DFT results

PBEsol gives a sheet of BiSbSeTe2 (remark: without LO-TO splitting) a maximum zone-center phonon frequency (no LO-TO splitting) of 178 cm^-1.
Experiment gives YInO3 (P63cm) a highest zone-centre phonon of 611 cm⁻¹ (powder, 295 K, Raman). r2SCAN+D3(BJ) predicts that yttrium indium oxide in No. 155 (remark: without LO-TO splitting) has a maximum zone-center phonon frequency (no LO-TO splitting) of 599 cm^-1.
PET-OMAD-S (machine-learned potential) predicts that zinc silicon nitride in No. 156 (under biaxial strain of +3.6% in the (0001) plane) (remark: without LO-TO splitting) has a maximum zone-center phonon frequency (no LO-TO splitting) of 929 cm^-1.
SevenNet-0 (machine-learned potential) gives Pt6Ge2Si in No. 189 (remark: without LO-TO splitting) a maximum zone-center phonon frequency (no LO-TO splitting) of 332 cm^-1.
PBEsol gives Ga2AlAs2Sb in No. 156 (remark: without LO-TO splitting) a maximum zone-center phonon frequency (no LO-TO splitting) of 352 cm^-1.
When BiSbTe3 (alloy, R-3m) is measured, the highest zone-centre phonon is 155.5 cm⁻¹ (Raman). PBE+D3 predicts that BiSbTe3 in No. 160 (remark: without LO-TO splitting) has a maximum zone-center phonon frequency (no LO-TO splitting) of 157 cm^-1.
When TiO2 (rutile, P42/mnm) is measured, the highest zone-centre phonon is 826 cm⁻¹ (Raman-active B2g mode). PET-OMAD-S+D3(BJ) (machine-learned potential) gives titanium dioxide in No. 154 (remark: without LO-TO splitting) a maximum zone-center phonon frequency (no LO-TO splitting) of 979 cm^-1.
In the lab, Pb2ScTaO6 (Fm-3m) shows a highest zone-centre phonon of 830 cm⁻¹ (Raman scattering). SevenNet-l3i5+D3(BJ) (machine-learned potential) predicts that lead scandium tantalate in No. 38 (remark: without LO-TO splitting) has a maximum zone-center phonon frequency (no LO-TO splitting) of 728 cm^-1.
PET-OMAD-S (machine-learned potential) gives ordered GeSe0.375Te0.625 in No. 8 (remark: without LO-TO splitting) a maximum zone-center phonon frequency (no LO-TO splitting) of 188 cm^-1.
PBEsol predicts that a sheet of ZrPtS2Se2 (+1.5% equibiaxial in-plane strain) (remark: without LO-TO splitting) has a maximum zone-center phonon frequency (no LO-TO splitting) of 371 cm^-1.
GFN1-xTB (tight binding) gives SnSi5 in Imm2 (-1% biaxial strain in the (001) plane) (remark: without LO-TO splitting) a maximum zone-center phonon frequency (no LO-TO splitting) of 486 cm^-1.
PBE predicts that spherocobaltite (cobalt carbonate) (uniaxial ε_[0001] = +3%, ε_⊥ = 0) (remark: without LO-TO splitting) has a maximum zone-center phonon frequency (no LO-TO splitting) of 1326 cm^-1.